crystal & space group & case & theory & V/N [Å3/atom] & experiment \\
\hline
rhombohedral Zn2AsF & R3m & - & SevenNet-l3i5 (machine-learned potential) & 17.5 & - \\
rhombohedral lithium tantalum niobium oxide (Li2TaNbO6) & R3 & biaxial ε∥ = +0.75%, (0001) plane & PBE & 11.0 & - \\
monoclinic ordered MoSe0.5Te1.5 & P2_1/m & - & r2SCAN+D3(BJ) & 24.7 & - \\
rhombohedral tin titanium nitride (SnTi5N8) & R-3m & - & MACE-MPA-0 (machine-learned potential) & 11.3 & - \\
hexagonal BaAlBO3F2 & P-62c & biaxial ε∥ = -1%, (0001) plane & PBEsol & 11.9 & unstrained BaAlBO3F2 (P63/m): volume = 12.12 Å³/atom (diffraction) \\
B2 VRu & Pm-3m & - & PBEsol & 13.1 & volume = 13.37 Å³/atom (diffraction) \\
tetragonal intermetallic Ag2In4Sn & I4mm & biaxial ε∥ = +1.6%, (100) plane & PBEsol & 23.1 & - \\
tetragonal lead strontium hafnium oxide (PbSrHf2O6) & P4/mmm & at 3 GPa & PET-OMat-S (machine-learned potential) & 14.0 & - \\
orthorhombic Cd2Hg2SeSTe2 & Pmm2 & biaxial ε∥ = -2.25%, (010) plane & PBE+D4 & 30.5 & - \\
trigonal intermetallic Au3Pd2Cu2Al2 & P3m1 & -0.75% uniaxial strain parallel to [0001] & PBEsol & 14.8 & - \\
rhombohedral intermetallic CoPd & R-3m & - & PBE & 13.3 & - \\
Cu3Se2 & Cmm2 & -1.2% biaxial strain in the (001) plane & vdW-DF-C09 & 17.3 & unstrained Cu3Se2 (P-421m): volume = 17.56 Å³/atom (diffraction) \\
PbSiO3 & Pm-3m & - & PBEsol & 10.2 & PbSiO3 (P2/c): volume = 14.79 Å³/atom (diffraction) \\
wurtzite AlN & P63mc & at 3 GPa & r2SCAN+D4 & 10.2 & AlN (P63mc) at ambient pressure: volume = 10.43 Å³/atom (diffraction) \\
cubic PbZrO3 & Pm-3m & at 4 GPa & PBEsol & 13.8 & PbZrO3 (Pbam) at ambient pressure: volume = 14.25 Å³/atom (300 K, diffraction) \\
monoclinic titanium vanadium oxide (TiVO4) & P2_1/c & - & PBE & 10.3 & - \\
tetragonal hafnium nitride (Hf4N3) & I4/mmm & +0.75% uniaxial strain parallel to [001] & PET-OMat-S (machine-learned potential) & 13.3 & - \\
tetragonal strontium zirconium tin oxide (Sr2ZrSnO6) & P4/mmm & - & PBE & 14.4 & - \\
monoclinic Ge2Bi2STe4 & Cm & - & r2SCAN & 33.0 & - \\
tetragonal lithium bismuth selenide (LiBiSe2) & P4mm & - & MACE-MPA-0+D3(BJ) (machine-learned potential) & 24.3 & - \\
Hf2Ti2AlN3 & P63/mmc & - & r2SCAN & 12.5 & - \\
orthorhombic Ga4Al2P5As & Pmm2 & -0.5% uniaxial strain parallel to [010] & PBEsol & 20.6 & - \\
L21 VFe2Al & - & biaxial ε∥ = -1%, (110) plane & WC & 11.2 & - \\
HfTiSe4 & Cmmm & +4.5% uniaxial strain along [100] & PBEsol & 24.3 & - \\
trigonal GaAlAsSb & P3m1 & at 0.5 GPa & PBEsol+D3(BJ) & 24.8 & - \\
WIrO4 & P-421m & - & PET-OMat-S (machine-learned potential) & 11.6 & - \\
cubic intermetallic Sr4Bi3 & I-43d & - & PET-OMAD-S (machine-learned potential) & 36.0 & volume = 36.81 Å³/atom (diffraction) \\
Ba3Ti2SnO9 & Cmmm & -0.75% biaxial strain in the (010) plane & PBEsol & 12.9 & - \\
rhombohedral lithium hydroxide & R3m & - & MACE-MPA-0+D3(BJ) (machine-learned potential) & 7.8 & LiOH (P4/nmm): volume = 9.08 Å³/atom (diffraction) \\
orthorhombic intermetallic Fe2PdPt3Ni2 & Cmmm & - & EAM (force field) & 12.8 & - \\
Sn4SiGe3 & Pm & - & PBE & 29.9 & - \\
tetragonal ordered Ta0.5Nb0.5N & P4/mmm & - & r2SCAN & 10.7 & - \\